Computed values

ordered SnSi1.5Ge0.5C2 [P3m1]
functional: PBE
lattice parameter a: 3.441 Å
lattice parameter c: 14.43 Å

ordered Cd0.25Zn0.75S0.75Se0.25 [Cm]
functional: PBEsol
lattice parameter a: 25.79 Å
lattice constant b: 3.906 Å
lattice parameter c: 6.781 Å
conventional unit cell angle β: 95.01 degrees

C3Ta2V, (001) slab, about 14 Å thick ({110} on the underlying cubic axes)
functional: PBE
lattice parameter a: 3.109 Å
lattice constant b: 4.401 Å
average nearest-neighbour interatomic distance: 2.143 Å
thickness between the outermost atoms: 12.39 Å

orthorhombic GeNi, substitutional Fe on the Ni site, 25% Fe
functional: PBEsol
lattice parameter a: 5.393 Å
lattice constant b: 3.272 Å
lattice parameter c: 5.905 Å
mean dopant–neighbour distance over the 10 closest atoms: 2.543 Å
ΔV/V (per-atom volumes): -0.623 %

BAs, Si substituting for B in a sheet, 1 in 16
functional: PBE
lattice parameter a: 3.401 Å
thickness between the outermost atoms: 1.178 Å
mean dopant–neighbour distance over the 3 closest atoms: 2.348 Å
relative variation of the area per atom: 0.615 %

C2PbSi [P-4m2]
functional: PBE
lattice parameter a: 3.386 Å
lattice parameter c: 4.915 Å

Co2MoTa [Cmmm], substitutional Pd on the Co site, 12.5% Pd
functional: PBEsol
lattice parameter a: 5.357 Å
lattice constant b: 7.385 Å
lattice parameter c: 2.698 Å
mean dopant–neighbour distance over the 12 closest atoms: 2.698 Å
ΔV/V (per-atom volumes): 2.236 %

HfSn2S5Se [P3m1], Sb substituting for S (site 1 of 5), 20% Sb
functional: PBE+D3(BJ)
lattice parameter a: 3.648 Å
lattice parameter c: 18.30 Å
mean dopant–neighbour distance over the 3 closest atoms: 3.032 Å
ΔV/V (per-atom volumes): 3.233 %

ordered InP0.5As0.5 [P3m1], substitutional Ge on the In site (next to 3 As and 1 P), 1 in 18
functional: PBE
lattice parameter a: 4.280 Å
lattice parameter c: 6.981 Å
mean dopant–neighbour distance over the 4 closest atoms: 2.513 Å
ΔV/V (per-atom volumes): -0.656 %

Cd3S2Se [Imm2], substitutional As on the S site, 1 in 10
functional: r2SCAN
lattice parameter a: 4.243 Å
lattice constant b: 12.63 Å
lattice parameter c: 5.971 Å
mean dopant–neighbour distance over the 4 closest atoms: 2.589 Å
ΔV/V (per-atom volumes): 0.689 %

SnTe2Zn [Pm], substitutional Ag on the Sn site, 25% Ag
functional: PBE
lattice parameter a: 4.431 Å
lattice constant b: 4.321 Å
lattice parameter c: 6.725 Å
mean dopant–neighbour distance over the 8 closest atoms: 3.355 Å
ΔV/V (per-atom volumes): -5.494 %

Ge11Si [P3m1], substitutional Tl on the Si site, 1 in 4
functional: PBE
lattice parameter a: 4.063 Å
lattice parameter c: 20.09 Å
mean dopant–neighbour distance over the 4 closest atoms: 2.646 Å
ΔV/V (per-atom volumes): 1.492 %

AlMo6Pt [Pm-3], substitutional In on the Al site, 1 in 4
functional: PBEsol
lattice parameter a: 4.952 Å
mean dopant–neighbour distance over the 12 closest atoms: 2.808 Å
ΔV/V (per-atom volumes): 0.993 %

hcp Li
functional: PBEsol
lattice parameter a: 3.053 Å
lattice parameter c: 4.976 Å
density: 0.574 g cm⁻³
average nearest-neighbour interatomic distance: 3.049 Å
shortest interatomic distance: 3.049 Å
experiment: a = 3.103 Å (hcp, 78 K, X-ray diffraction), density 0.544 g/cm³ (hcp, 78 K, X-ray diffraction)

LaRu3Si2 [P6/mmm], Ga substituting for Si, 8.33% Ga
functional: PBE
lattice parameter a: 5.715 Å
lattice parameter c: 3.586 Å
mean dopant–neighbour distance over the 6 closest atoms: 2.563 Å
ΔV/V (per-atom volumes): 0.299 %

Si2TaY [Pmc21]
functional: r2SCAN
lattice parameter a: 3.805 Å
lattice constant b: 5.346 Å
lattice parameter c: 7.003 Å

Ti2WMoSi4 [Pmm2]
functional: PBEsol
lattice parameter a: 3.046 Å
lattice constant b: 8.002 Å
lattice parameter c: 4.701 Å

m-Li2O3Zr
functional: PBEsol
lattice parameter a: 5.332 Å
lattice constant b: 9.021 Å
lattice parameter c: 5.366 Å
density: 4.239 g cm⁻³
average nearest-neighbour interatomic distance: 2.077 Å
conventional unit cell angle β: 111.6 degrees
experiment: a = 5.422, b = 9.022, c = 5.419 Å (neutron powder diffraction, on the paper's own axes), density 4.15 g/cm³

ordered PtS0.5Se1.5 [Pm]
functional: rev-vdW-DF2
lattice parameter a: 4.968 Å
lattice constant b: 3.731 Å
lattice parameter c: 6.468 Å

Ba2Cu3LaO6 [P4/mmm]
functional: PBEsol
lattice parameter a: 3.893 Å
lattice parameter c: 11.96 Å

alpha-Co [P63/mmc], substitutional Pt impurity, 1 in 36
functional: PBEsol
lattice parameter a: 2.472 Å
lattice parameter c: 3.987 Å
mean dopant–neighbour distance over the 12 closest atoms: 2.508 Å
ΔV/V (per-atom volumes): 1.569 %

GeN4Si2 [I-42d]
functional: PBEsol
lattice parameter a: 6.544 Å
lattice parameter c: 6.634 Å

CoGePtSi [P21]
functional: PBEsol
lattice parameter a: 4.485 Å
lattice constant b: 4.441 Å
lattice parameter c: 5.502 Å
density: 10.78 g cm⁻³
average nearest-neighbour interatomic distance: 2.353 Å
conventional unit cell angle β: 94.58 degrees

FeS2Se2Ti2 [C2/m]
functional: PBEsol
lattice parameter a: 12.40 Å
lattice constant b: 3.363 Å
lattice parameter c: 5.813 Å
density: 5.687 g cm⁻³
average nearest-neighbour interatomic distance: 2.346 Å
conventional unit cell angle β: 115.9 degrees